At the PBE0 level, chalcopyrite-type zinc germanium phosphide (remark: the highest polar mode's) shows a TO phonon at Γ of 406 cm⁻¹.
At the DFT-PBE level, cobalt ferrite (CoFe2O4) in Imma, no. 74 shows a spin moment of Co of 2.38 μB and a spin moment of Fe of 3.49 μB.
At the BEEF-vdW level, BeAl6O10 in P21/c shows a volume of 9 Å³/atom.
According to DFT (LDA), barium hexaboride (BaB6) in Pm-3m, no. 221 has a volume of 11 Å³/atom. In experiments on it, the volume is 11.11 Å³/atom (diffraction).
According to r²SCANh, HgIn2Se4 in I-4 has an energy of formation of -0.6 eV/atom.
At the rev-vdW-DF2 level, antifluorite lithium selenide shows an energy of formation of -1.3 eV/atom. When it is measured, the formation enthalpy is -1.4997 eV/atom (298.15 K).
According to DFT-PBE, silver aluminum telluride (AgAlTe2) in I-42d, no. 122 has a computed least direct gap of 1.04 eV. In experiments on it, the band gap is 2.27 eV.
According to BEEF-vdW, URu2Si2 in I4/mmm, no. 139 (remark: in its own antiferromagnetic order) has a net moment of 0.0 μB/atom.
At the HSEsol level, potassium triniobate (KNb3O8) in Cmcm, no. 63 shows a computed band gap of 4.2 eV. When KNb3O8 (Cmcm) is measured, the optical gap is 3.06 eV (solid-state synthesis, photocatalyst powder).
At the DFT (LDA) level, AuIn2 in Fm-3m, no. 225 shows a lattice constant a of 6.466 Å. Experiment gives AuIn2 (Fm-3m) a = 6.502 Å (fluorite).
According to LAK, zircon-type holmium orthovanadate has a bulk modulus of 143 GPa. Experimentally, it has a bulk modulus of 143 GPa (powder, high-pressure X-ray diffraction in argon).
According to DFT-PBE, phenacite (beryllium silicate) has an energy of formation of -2.8 eV/atom. Experimentally, Be2SiO4 (R-3) has a formation enthalpy of -2145.6 kJ/mol (phenakite, 298.15 K).
According to r²SCANh, iron orthotitanate (Fe2TiO4) in Imma, no. 74 has a lattice constant a of 5.833 Å, a lattice constant b of 5.939 Å and a lattice constant c of 8.837 Å.
According to DFT-PBEsol, ZrIr in Pm-3m has an energy of formation of -0.8 eV/atom.
According to PBE0, AgPd(IO3)3 in P-1 (on the r2SCAN structure) has a computed least direct gap of 4.14 eV.
According to HSEsol, cesium iodate (CsIO3) in R3m, no. 160 has a lattice constant a of 6.532 Å and a lattice constant c of 7.961 Å. When it is measured, a = 6.605, c = 8.087 Å (296 K, diffraction).
According to RPBE, orthorhombic palladium disulfide in Pbca, no. 61 (remark: it relaxed far from the starting structure) has a lattice constant a of 5.531 Å, a lattice constant b of 5.626 Å and a lattice constant c of 11.882 Å. In experiments on it, a = 5.46, b = 5.541, c = 7.531 Å (diffraction, on the paper's own axes).
According to DFT (LDA), L12 LaPd3 has an energy of formation of -0.8 eV/atom.
According to PBE0, zinc tungstate (ZnWO4) in P2/c, no. 13 has an electronic permittivity of 4.42.
According to RPBE, B1 barium sulfide has an electronic permittivity of 4.55. In experiments on it, the electronic permittivity is 4.64 (rock-salt).
At the PET-OMat, harmonic, on a structure that the potential relaxed and DFT didn't level, Ta4AlC3 in P6_3/mmc, no. 194 (remark: without LO-TO splitting) shows a top optical phonon of 693 cm-1. Experimentally, Ta4AlC3 (P63/mmc) has a highest zone-centre phonon of 685 cm⁻¹ (α, highest Raman-active mode, E1g, Raman spectroscopy).
According to revTPSS, potassium hydroxide (KOH) in P2_1/c, no. 14 has a lattice constant a of 5.695 Å, a lattice constant b of 3.991 Å, a lattice constant c of 7.931 Å and a cell angle β of 110.84 degrees. Measurements on it find a = 5.947 Å (77 K, neutron powder diffraction, on the paper's own axes).
At the r²SCAN0 level, Eu3In2P4 in Pnnm, no. 58 shows a spin moment of Eu of 6.92 μB.
According to DFT-r2SCAN, FeB-type titanium monosilicide in Pnma, no. 62 has a cohesive energy of 5.46 eV per atom.